We ran HSE06 hybrid DFT on cubic CeRh₃ in Pm3̄m, No. 221 and found that its energy of formation is -0.7 eV/atom.
We ran PET-OMat (a learned potential that was trained on PBE), at its own relaxed structure and not DFT's on cubic Au₂HfAl in Fm3̄m, No. 225 and found that its energy of formation is -0.5 eV/atom.
We ran optB86b-vdW on tetragonal ErPO₄ in I4₁/amd, No. 141 and found that its energy of formation is -3.2 eV/atom. Measurements on it find a formation enthalpy of -1985 kJ/mol (powder, 298 K, oxide-melt drop solution calorimetry).
When rocksalt LaTe is calculated with rVV10, the energy of formation is -1.5 eV/atom. In the lab, LaTe (Fm-3m) shows a formation enthalpy of -279.2 kJ/mol, or -1.447 eV/atom (298 K, Knudsen effusion mass spectrometry).